Simulation summary

At the MACE-MPA-0 (machine-learned potential) level, RuNi3GeSi3 in Pm, No. 6 shows a volume per atom of 13.0 Å^3/atom.
At the DFT (PBEsol) level, Co2GeWO7 in Cm, No. 8 shows a volume per atom of 12.4 Å^3/atom.
At the DFT (PBE) level, CoMn in P-6m2, No. 187 (remark: doubtful) shows a volume per atom of 10.4 Å^3/atom.
According to PET-MAD-S 1.6 (machine-learned potential), anatase titanium dioxide in I41/amd, No. 141 (biaxially strained by +1% in the (001) plane) has a volume per atom of 11.4 Å^3/atom. As measured, unstrained TiO2 (I41/amd) has a volume of 11.17 Å³/atom (diffraction).
According to PBE+D3, S (sulfur) in P3121, No. 152 has a volume per atom of 27.1 Å^3/atom. Experiment gives S (Fddd) a volume of 25.32 Å³/atom (diffraction).
According to DFT (PBE), hcp palladium in P63/mmc, No. 194 has a volume per atom of 15.4 Å^3/atom. When Pd (Fm-3m) is measured, the volume is 14.75 Å³/atom (diffraction).
At the PBE+D3 level, zinc-blende AlAs in F-43m (-2% biaxial strain in the (001) plane) shows a volume per atom of 23.0 Å^3/atom. Experimentally, unstrained AlAs (F-43m) has a volume of 22.67 Å³/atom (diffraction).
At the DFT (r2SCAN) level, LiCuCl2 in R-3m, No. 166 (under 6 GPa pressure) shows a volume per atom of 15.0 Å^3/atom.
At the MACE-MPA-0+D3(BJ) (machine-learned potential) level, Si3P4 in P63/m (at 1 GPa) shows a volume per atom of 20.2 Å^3/atom.
At the MACE-MPA-0 (machine-learned potential) level, HfV3Se8 in P1 shows a volume per atom of 20.6 Å^3/atom.
At the DFT (PBEsol) level, ordered Hf0.5Ti0.5Se2 in Cmmm, No. 65 shows a volume per atom of 23.7 Å^3/atom.
According to DFT (PBEsol), Ti2HfCN2 in Imm2, No. 44 has a volume per atom of 10.3 Å^3/atom.